{"formula": "Ba2OS", "sg": "R-3m", "case": "(11-20) facet, d_slab = 4.1 Å", "xc": "optB86b-vdW", "electron affinity [eV]": 1.95}
{"formula": "Hf3SSe2Te3", "sg": "Cm", "xc": "rev-vdW-DF2", "density of states within about 0.2 eV of the Fermi level [states/eV per atom]": 0.201}
{"formula": "InAl3AsPSb2", "sg": "Pmm2", "case": "Si substituting for As, 1 in 4", "xc": "r²SCAN", "calculated widest gap near the Fermi level [eV]": 0.918, "calculated gap between filled and empty levels [eV]": 0.000}
{"formula": "InGa3Se3S", "sg": "P3m1", "case": "Cd_In, +2% biaxial strain in the (0001) plane (indexed on the ordered cell), 1 in 4", "xc": "revPBE+D3(BJ)", "remark": "doubtful: it includes the strain energy of another functional's geometry", "substitution energy [eV]": 0.92}
{"formula": "NbSnS2Se2", "sg": "Pm", "xc": "rev-vdW-DF2", "remark": "doubtful: it includes the strain energy of another functional's geometry", "energy of formation [eV per atom]": -0.62}
{"formula": "Ca2OsH6", "sg": "Fm-3m", "case": "(111) facet, d_slab = 4.1 Å", "xc": "PBE0@PBE", "electron affinity [eV]": 0.62}
{"formula": "ordered Mg0.4Zn0.6Te", "sg": "Imm2", "case": "(100) facet, d_slab = 4.4 Å", "xc": "PBEsol", "mean distance to the nearest neighbour [Å]": 2.597, "distance between the film's outermost nuclei [Å]": 3.147, "shortest distance between two atoms [Å]": 2.550}
{"formula": "Ga3AlPAs3", "sg": "R3m", "case": "(11-20) surface, 6.0 Å film", "xc": "LDA", "remark": "doubtful: it includes the strain energy of another functional's geometry", "surface energy [J/m²]": 0.92}
{"formula": "ordered Hf0.5Ti0.5S3", "sg": "Pm", "xc": "PBE+D3(BJ)", "lattice constant a [Å]": 4.979, "lattice constant b [Å]": 3.485, "lattice constant c [Å]": 8.776, "density [g/cm³]": 4.601, "mean distance to the nearest neighbour [Å]": 2.300, "β of the conventional cell [°]": 97.07}
{"formula": "MgCd4ZnSe6", "sg": "Pm", "xc": "PBE", "remark": "doubtful: it includes the strain energy of another functional's geometry", "energy of formation [eV per atom]": -0.71}
{"formula": "ScVSi4", "sg": "F222", "case": "(110) facet, d_slab = 6.3 Å", "xc": "PBE", "surface energy [J/m²]": 1.63}
{"formula": "CaSbAsO6", "sg": "P312", "xc": "r²SCAN+D3(BJ)", "hole mass (harmonic mean over directions) [m_e]": 3.451, "energy of mixing from CaSb2O6 and CaAs2O6 in the P-31m structure [meV/atom]": 17.37}
{"formula": "ordered GaSb0.25As0.75", "sg": "P-43m", "xc": "PBEsol", "transverse speed of sound in a polycrystal [km/s]": 2.643, "elastic Debye temperature [K]": 301.6}
{"formula": "Sn9Pb3O16", "sg": "C222", "xc": "PBE", "remark": "doubtful: it includes the strain energy of another functional's geometry", "energy of mixing from Pb3O4 and Sn3O4 in the P42/mbc structure [meV/atom]": 134.9}
{"formula": "Hf5Co4Ni", "sg": "P4/mmm", "case": "Sc substituting for Hf (site 3 of 3), 20% Sc", "xc": "PBEsol", "remark": "doubtful", "density of states within about 0.4 eV of the Fermi level [states/eV per atom]": 0.920, "net spin moment of the cell [μB]": 0.000, "largest spin moment on one atom [μB]": 0.000}
{"formula": "Cs4Ag2SbBi", "sg": "Amm2", "xc": "PET-MAD-S 1.6 (machine-learned potential)", "energy of formation [eV per atom]": -0.47}
{"formula": "SiC", "sg": "Ama2", "case": "(100) facet, d_slab = 8.6 Å", "lab value": "SiC (phase not stated): ionisation energy 6.5 eV (approximate value)", "xc": "AM05", "ionization potential [eV]": 4.92}
{"formula": "Hf2TiC3", "sg": "I4/mmm", "case": "H_i (q = 0), cell size N_atoms = 30", "xc": "PBEsol", "density of states within about 0.4 eV of the Fermi level [states/eV per atom]": 0.165}
{"formula": "Pb3Sn2Se2Te3", "sg": "Imm2", "case": "(010) facet, d_slab = 12.5 Å", "xc": "SCAN", "remark": "doubtful: it includes the strain energy of another functional's geometry", "surface energy [J/m²]": 0.16}
{"formula": "antifluorite K2Te", "case": "Sb_Te, 1 in every 8 substituted", "xc": "LDA", "remark": "doubtful: it includes the strain energy of another functional's geometry", "substitution energy [eV]": 2.71}
{"formula": "ordered AlP0.5As0.5", "sg": "R3m", "case": "Ga_Al (next to 4 As), 1 in every 16 substituted", "xc": "r²SCAN", "remark": "doubtful: it includes the strain energy of another functional's geometry", "substitution energy [eV]": 0.38}
{"formula": "ilmenite-type LiTaO3", "lab value": "LiTaO3 (R3c): electronic permittivity 4.497 (single crystal, in the basal plane, 300 K, polarized infrared reflectivity), refractive index 2.176 (single crystal, n0), size of the birefringence 0.006 (single crystal, at 589 nm)", "xc": "PBEsol", "mean electronic relative permittivity": 4.226, "long-wavelength refractive index (mean over directions)": 2.056, "birefringence (extraordinary less ordinary index)": -0.360}
{"formula": "Cd3SeTe2", "sg": "P3m1", "case": "(11-20) facet, d_slab = 6.9 Å", "xc": "PBE", "mean distance to the nearest neighbour [Å]": 2.731, "distance between the film's outermost nuclei [Å]": 5.108, "shortest distance between two atoms [Å]": 2.620}
{"formula": "NbW2Mo2", "sg": "I4mm", "case": "Va_W (q = 0) (14-fold site), 25-site supercell, all Δμ = 0 relative to the elemental phases", "xc": "r²SCAN", "remark": "doubtful: it includes the strain energy of another functional's geometry", "defect formation energy [eV]": 3.60}
{"formula": "příbramite (CuSbSe2)", "sg": "Pnma", "case": "(010) facet, d_slab = 4.0 Å", "lab value": "bulk CuSbSe2 (Pnma): band gap 1.04 eV (powder, diffuse reflectance)", "xc": "PBE", "calculated band gap [eV]": 0.35}
{"formula": "ordered GaP0.5Sb0.5", "case": "slab model of the (11-20) surface, with a thickness of about 8 Å", "xc": "PBEsol", "electron affinity [eV]": 3.80}
{"formula": "ordered Mg0.5Zn0.5O", "sg": "R-3m", "case": "Au_Zn, 6.25% gold-substituted, -1.5% equibiaxial strain in (0001) ∥ cubic {111}", "xc": "PBEsol", "lattice constant a [Å]": 2.962, "lattice constant c [Å]": 14.87, "mean distance from the doped site to its 6 nearest neighbours [Å]": 2.257, "change in volume per atom [%]": 0.865}
{"formula": "LiS", "sg": "P63/mmc", "xc": "PBE+D3(BJ)", "calculated band gap [eV]": 0.93}
{"formula": "orthorhombic GeS", "sg": "Pnma", "case": "2D sheet, 2 ML", "lab value": "GeS (orthorhombic (GeS-type, Pnma)): ionisation energy 5.7 eV (photoemission)", "xc": "rev-vdW-DF2", "ionization potential [eV]": 5.12}
{"formula": "ordered W0.5Mo0.5Se2", "sg": "P-6m2", "case": "W_Se (q = 0) (next to 3 W), 24-site supercell, all Δμ = 0 relative to the elemental phases", "xc": "rev-vdW-DF2", "defect formation energy [eV]": 5.66}
{"formula": "NbRuSb half-Heusler", "case": "(110) facet, d_slab = 8.7 Å", "xc": "r²SCAN", "surface energy [J/m²]": 1.96}
{"formula": "Cd4SSe2Te", "sg": "Pm", "case": "Te_Se (q = 0) (site 2 of 2), 32-atom supercell, -1% in-plane biaxial strain, (001)-oriented in the ordered crystal's frame", "xc": "PBEsol", "mean outward shift of the defect site's first shell of neighbours [Å]": 0.132, "largest shift of a host atom [Å]": 0.147}